Calculated properties

| Compound | Symmetry | System | lab value | Theory | Result |
|---|---|---|---|---|---|
| Hf1 Zn1 | Pm-3m, #221 | - | - | r2SCAN | magnetic moment 0.00 μB/atom |
| Cl13 Na6 Ta3 | Fm-3m, #225 | - | - | r2SCAN | magnetic moment 0.00 μB/atom |
| Co1 Fe1 Ir1 Pt1 | P4<sub>2</sub>/mmc, #131 | - | - | r2SCAN | shear modulus μ 117 GPa; Young's modulus (Y) 301 GPa |
| Hf1 Ni2 S6 Zr1 | R3, #146 | - | - | r²SCAN+rVV10 | maximum local magnetic moment 1.33 μB; saturation magnetization 0.00 T; magnetic energy difference ΔE = E<sub>other</sub> − E<sub>FM</sub> (lowest-energy other order) -94 meV per magnetic atom |
| Al1 N1 O4 | Pmn2<sub>1</sub>, #31 | NSP calculation | - | r²SCAN+rVV10 | atomic volume 10.8 Å3/atom |
| Na2Sn2Se3 | Cc | - | - | rev-vdW-DF2 | magnetic moment 0.00 μB/atom |
| F4 Sn1 V1 | P2<sub>1</sub>/c, #14 | - | - | r²SCAN+U+rVV10 | computed direct band gap 0.83 eV |
| In2 O7 Tc2 | Fd-3m, #227 | - | - | r2SCAN | atomic volume 11.6 Å3/atom |
| FeZn | P4/mmm | - | - | r2SCAN | maximum local magnetic moment 2.73 μB; saturation magnetization 1.18 T; absolute spin polarisation at the Fermi level 39 %; magnetic energy difference ΔE = E<sub>other</sub> − E<sub>FM</sub> (lowest-energy other order) 49 meV per magnetic atom |
| Au1 Na1 Te1 | P6<sub>3</sub>/mmc, #194 | - | volume 25.54 Å³/atom (diffraction) | r²SCAN+rVV10 | atomic volume 25.7 Å3/atom |
| N4 Sr1 V4 | I4/m, #87 | - | - | r2SCAN | shear modulus μ 111 GPa; Young's modulus (Y) 282 GPa |
| Al2 Hf1 Nd1 | R3m, #160 | - | - | r2SCAN | atomic volume 21.4 Å3/atom |